Simulation summary

Compound	Symmetry	System	Functional	Remark	Result	expt.
In3ScO6	R3	-2.25% biaxial strain in the (0001) plane, other dimensions held	DFT-PBE	-	elastic strain energy 17.45 meV atom⁻¹; average in-plane normal stress (+ tensile, − compressive) -9.884 GPa	-
SnWO5	Pm	-	DFT-PBEsol	-	formation enthalpy -1.84 eV/atom	-
cadmium tetraphosphide	P21/c	+2.25% strain applied along the [001] axis	hybrid DFT (HSE06)	doubtful: it includes the strain energy of another functional's geometry	elastic strain energy 1.998 meV atom⁻¹	-
L12 ScPd3	Pm-3m	-	DFT-PBE	-	C44 83.06 GPa; Hill-averaged Poisson ratio 0.314; isotropic aggregate V_P 4.917 km s⁻¹; speed of sound (shear waves, polycrystal) 2.560 km s⁻¹; Debye temperature derived from elastic moduli 337.7 K	-
WCr3O8	Cmmm	biaxial ε_∥ = +1.6%, (001) plane	DFT (r2SCAN)	-	calculated energy gap 0.00 eV	-
ordered InGa0.5Al0.5S3	P-6m2	pressurized to 4 GPa	GW (G₀W₀@PBE)	-	calculated minimum vertical band gap 1.652 eV	-
Ga3Al3PSb5	P3m1	-	PET-OMAD-S (machine-learned potential)	-	bulk modulus 52 GPa	-
δ3-molybdenum mononitride	-	shear strain of +6.75% between the [0001] and [1-100] directions	DFT-PBEsol	doubtful: the cells may differ in a second way, such as a distortion that only some of them made, so their differences needn't come from the stated change	mean NN distance 2.096 Å; shortest Mo–X distance (X in the first shell) 2.086 Å; maximum distance from Mo to its first-shell neighbors 2.248 Å	-
TiWS3Se	P3m1	-	DFT (r2SCAN)	-	density of electronic states g(E) within roughly 0.4 eV on either side of the Fermi level 0.225 states/eV per atom	-
boron phosphide	Fmm2	-	optB88-vdW	-	atomic volume 16.7 A^3/atom	BP (F-43m): volume 11.77 Å³/atom (diffraction)
Ga2MnSi	Fm-3m	-	DFT-PBEsol	not the ground state; without LO-TO splitting	highest-frequency Γ mode without LO–TO splitting 175 cm^-1	-
Ta2VN3	P-6m2	-	DFT (r2SCAN)	doubtful: it includes the strain energy of another functional's geometry	formation enthalpy -1.27 eV/atom	-